Calculated properties

formula	space group	system	method	remark	result	experimental value
Ba2SnO4	-	(001)-oriented slab, approximately 13 Å thick	rev-vdW-DF2	-	E_vac − E_VBM 3.97 eV	-
rhombohedral Mg2TiGeO6	R3	Ga_Ge, on 1 of 4 sublattice sites	DFT (PBE)	-	calculated max. energy gap near E_F 3.315 eV; calculated gap between the highest occupied and lowest unoccupied levels 0.000 eV	-
Cd4P6ICl	C2	-	DFT (PBE)	-	formation enthalpy -0.32 eV per atom	-
monoclinic SnGeSi	C2/m	(001)-oriented surface, 10.6 Å thick hydrogen-passivated film	HSE06 hybrid DFT	-	calculated direct band gap 1.605 eV	-
tetragonal Cu4Zn	I4/m	(110)-oriented surface, film thickness 4.1 Å	r2SCAN+D4	doubtful: it includes the strain energy of another functional's geometry	surface energy γ 2.06 J/m²	-
tetragonal MoO2	-	-	revPBE	-	N(E) within ~0.4 eV of E_F 0.388 states/eV per atom; DOS spin polarization near E_F 57.27 %; largest on-site spin moment 1.780 μ_B	-
monoclinic MgSiO3	C2/m	(100)-oriented surface, film thickness 18.8 Å	PBE+D4	doubtful: it includes the strain energy of another functional's geometry	surface energy γ 0.35 J/m²	-
rhombohedral Au6AsPS6	R3	-	PET-MAD-S 1.6 (machine-learned potential)	-	S-wave velocity of the polycrystalline material 1.056 km s⁻¹; elastic-constant Debye temperature T_D 126.2 K	-
cubic ScIn3N4	Pm-3m	-	DFT (PBE)	-	ρ 7.273 g/cm^3; ⟨d_NN⟩ 2.334 angstrom; unit cell dimension a 4.668 angstrom; mean bond length at the Sc site for 6-fold coordination 2.334 angstrom; mean bond length at the In site for 6-fold coordination 2.334 angstrom	-
rhombohedral CaCN2	R-3m	neutral Ca_i, supercell of 32 atoms	HSE06 hybrid DFT	-	calculated max. energy gap near E_F 1.996 eV; calculated gap between the highest occupied and lowest unoccupied levels 1.423 eV	-
orthorhombic BaSrHf2O6	Cmmm	neutral Li_i, 30-atom supercell, elemental reference states	optB88-vdW	doubtful: it includes the strain energy of another functional's geometry	E_f 2.41 eV	-
tetragonal BaSrTiO4	I4mm	(100)-oriented surface, film thickness 3.9 Å	DFT (PBEsol)	-	E_vac − E_VBM 4.08 eV	-
rhombohedral MgPbSSe	R3m	(11-20)-oriented surface, film thickness 8.1 Å	DFT (PBEsol)	doubtful: it includes the strain energy of another functional's geometry	surface energy γ 0.54 J/m²	-
Ni5Cu	Cm	-	EAM (force field)	-	G_H 72.40 GPa; VRH-averaged elastic modulus E 187.5 GPa; highest zone-center phonon frequency of the computed cell 301.1 1/cm; Poisson's ratio ν_H in the Hill approximation 0.295; longitudinal acoustic velocity (polycrystalline average) 5.301 km s⁻¹; S-wave velocity of the polycrystalline material 2.860 km s⁻¹	-
monoclinic YScNb2O8	P2	neutral V_Nb (4-fold site), 24-atom supercell, elemental reference states	DFT (PBEsol)	-	E_f 16.85 eV	-
rhombohedral BiSbSeTe2	R3m	Ge_Sb, on 1 of 7 sublattice sites	PBE+D3(BJ)	-	unit cell dimension a 4.217 angstrom; c 29.49 angstrom; ⟨d⟩ from the doped site to its 6 NNs 2.987 angstrom; relative change in volume per atom -0.846 %	-
IrPtSi2	Pmn21	(100) surface, 5.3 Å film	DFT-LDA	-	N(E) within ~0.4 eV of E_F 0.429 states/eV per atom	-
tetragonal La2HgCuSb4	P-4m2	-	DFT (PBEsol)	doubtful	N(E) within ~0.4 eV of E_F 0.226 states/eV per atom	-
SrMgHfTiO6	Pmm2	-	DFT (PBEsol)	doubtful: the cell and its end members may not have kept one structure	mixing enthalpy with respect to P4mm Sr2HfTiO6 and P4mm Mg2HfTiO6 -6.569 meV atom⁻¹	-
chalcopyrite AgGaSe2	-	-	MACE-MPA-0 (machine-learned potential)	-	average volume per atom 25.8 A^3/atom	volume 24.42 Å³/atom (diffraction)
tetragonal RuIrGaAl	P4mm	(110)-oriented surface, film thickness 8.5 Å	DFT (PBE)	-	N(E) within ~0.2 eV of E_F 0.735 states/eV per atom	-
orthorhombic Mg6As2BiSb	Fmm2	neutral V_As, supercell of 30 atoms	r2SCAN+D4	doubtful: the moment doesn't fit the electron count, so bands are partly filled on this k-mesh	net μ_spin per cell 0.850 μ_B; largest on-site spin moment 0.041 μ_B	-
monoclinic AlTaN2O	Cc	(010)-oriented surface, film thickness 12.2 Å	B3LYP	-	conduction band minimum below the vacuum level 3.30 eV	-
PtNiTe2	P-3m1	(10-10) surface, 10.8 Å film	DFT (PBE)	-	⟨d_NN⟩ 2.680 angstrom; film thickness measured between the outermost atomic centers 9.455 angstrom; minimum interatomic distance 2.644 angstrom	-